{"formula": "C18H22N2O6", "sg": "C2", "observed": "volume = 9.40 Å³/atom (120 K, diffraction)", "xc": "r2SCAN+rVV10", "atomic volume [A^3/atom]": 9}
{"formula": "VNi5Ir6", "sg": "No. 71", "xc": "DFT (r2SCAN)", "atomic volume [A^3/atom]": 13}